Calculated properties

Calculations on body-centered cubic tungsten with rev-vdW-DF2 yield a cell length a of 3.168 Å. Experiment gives W (Im-3m) a = 3.163 Å (bcc, 298 K, recovered after high-pressure laser heating, powder XRD).
With PBEsol, we obtain for C14 Laves phase HfMn₂ a local spin moment on Hf of 0.00 μ_B and a local spin moment on Mn of 0.06 μ_B.
With G0W0@r2SCAN, we obtain for spinel Sn3N4 (Fd-3m) (on the r2SCAN structure) a calculated band gap E_g of 1.58 eV. In the lab, Sn3N4 (Fd-3m) shows a band gap of 1.55 eV (γ, spinel).
Calculations on rock salt dysprosium arsenide with B3LYP yield a cell length a of 5.878 Å. Measurements on it find a = 5.79 Å (NaCl type, 298 K).
With MS2, we obtain for C14 YOs₂ a net spin moment of 0.00 μB per atom.
With PET-OMat (a learned potential that was trained on PBE), at its own relaxed structure and not DFT's, we obtain for LuRh₂ Laves phase an atomic volume of 17.3 Å³/atom. In experiments on it, the volume is 16.99 Å³/atom (diffraction).
With RPA, we obtain for gallium tribromide (P2₁/c, no. 14) (geometry optimized at the r²SCAN+rVV10 level) an E_form of -0.96 eV atom⁻¹. Experiment gives GaBr3 (phase not stated) a formation enthalpy of -1 eV/atom (298 K).
Calculations on alamosite (lead metasilicate) with PBE0 yield a calculated band gap E_g of 5.01 eV.
Calculations on potassium ytterbium tungstate (C2/c, no. 15) with PBE yield an atomic volume of 13.6 Å³/atom.
With vdW-DF3-opt2, we obtain for orthorhombic BaZn₂As₂ an atomic volume of 23.0 Å³/atom. Measurements on BaZn2As2 (Pnma) find a volume of 23.19 Å³/atom (diffraction).
Calculations on B11 Li6 O22 Rb5 (C2, no. 5) (at the r²SCAN equilibrium geometry) with G0W0@r2SCAN, plus r2SCAN's shift by spin-orbit coupling yield a calculated band gap E_g of 7.75 eV.
Calculations on spinel cadmium ferrite with revPBE+D3 yield a local spin moment on Fe of 3.65 μ_B.
With vdW-DF-cx, we obtain for TiOCl (Pmmn) a net spin moment of 0.00 μB per atom.
Calculations on karrooite (MgTi2O5) (Cmcm) with PBEsol yield an incompressibility of 172 GPa. Experiment gives MgTi2O5 (Cmcm) a bulk modulus of 158 GPa (karrooite (pseudobrookite type), disordered cations, K' fixed at 4, high-pressure X-ray diffraction).
With LDA, we obtain for B3 Cd4 O10 Y1 (Cm, no. 8) an E_form of -2.28 eV atom⁻¹.
With BLYP, we obtain for L12-ordered Mn₃Ir a local spin moment on Mn of 2.79 μ_B. As measured, Mn3Ir (Pm-3m) has an ordered moment of 2.6 μB (L12 (AuCu3 type), for Mn).
Calculations on tetragonal bismuth oxybromide with B3LYP (remark: it relaxed far from the starting structure; the highest polar mode's) yield a zone-center TO phonon frequency of 503 1/cm.
Calculations on B2 YIr (Pm-3m) with rev-vdW-DF2 yield a net spin moment of 0.00 μB per atom.
Calculations on BaV₂O₆·H₂O (P2₁2₁2₁, no. 19) with PBE yield an incompressibility of 23 GPa.
Calculations on Ba2InSbSe5 (Cmc21) (on the r2SCAN+rVV10 structure) with QSGW with the vertex yield a calculated smallest direct gap of 2.45 eV.
Calculations on tetragonal neodymium vanadate (at the r²SCAN equilibrium geometry) with HSE06 (remark: 4f levels left out) yield a calculated band gap E_g of 4.48 eV. Measurements on NdVO4 (I41/amd) find an optical gap of 3.72 eV (zircon, single crystal, 298 K, direct, from Urbach-edge fit, optical absorption).
With BEEF-vdW, we obtain for hcp magnesium (P6₃/mmc, no. 194) a single-crystal elastic constant C33 of 61.5 GPa, a single-crystal elastic constant C44 of 17.3 GPa and a single-crystal elastic constant C66 of 17.9 GPa. As measured, it has a C33 of 61.5 GPa (hexagonal, single crystal, 298 K, adiabatic), a C44 of 16.32 GPa (single crystal, 300 K) and a C66 of 17.38 GPa (hcp, 240 K).
With r2SCAN, we obtain for osmium (P6₃/mmc, no. 194) a longitudinal elastic wave velocity of 5.98 km s⁻¹ and a Θ_D of 483 K. As measured, it has a longitudinal speed of sound of 5750 m/s (polycrystal, 293 K) and a Debye temperature of 500 K (compiled low-temperature limit).
With PBE, we obtain for rutile ZnF2 (P42/mnm) an atomic volume of 12.2 Å³/atom. Measurements on it find a volume of 11.55 Å³/atom (diffraction).
Calculations on palladosilicide (palladium silicide) with r2SCANh yield a Θ_D of 336 K. Measurements on it find a Debye temperature of 337 K (calorimetric, low-temperature specific heat).
Calculations on As1 K1 Se2 (Cc, no. 9) with RPBE yield an E_form of -0.61 eV atom⁻¹.
Calculations on rock salt sodium chloride with vdW-DF2 yield an atomic volume of 22.9 Å³/atom. Experimentally, it has a volume of 22.43 Å³/atom (298 K, diffraction).
With PBEsol, we obtain for C15 LuFe2 (Fd-3m) a local spin moment on Lu of 0.21 μ_B and a local spin moment on Fe of 1.63 μ_B. Measurements on LuFe2 (Fd-3m) find an ordered moment of 1.69 μB (polycrystal, for Fe, 4.2 K, 57Fe spin-echo NMR).
Calculations on beta-magnesium molybdate with vdW-DF2 yield an atomic volume of 14.2 Å³/atom. In the lab, it shows a volume of 13.23 Å³/atom (293 K, diffraction).
With revTPSS, we obtain for strontium magnesium fluoride (P2₁, no. 4) an E_form of -3.69 eV atom⁻¹.
Calculations on Cu₂MnAl Heusler alloy with optB86b-vdW yield an E_form of -0.12 eV atom⁻¹.
Calculations on cubic calcium fluoride with MACE-MPA-0 (a learned potential that was trained on PBE), at its own relaxed structure and not DFT's yield an E_form of -3.91 eV atom⁻¹. As measured, it has a formation enthalpy of -1219.6 kJ/mol, or -4.2134 eV/atom.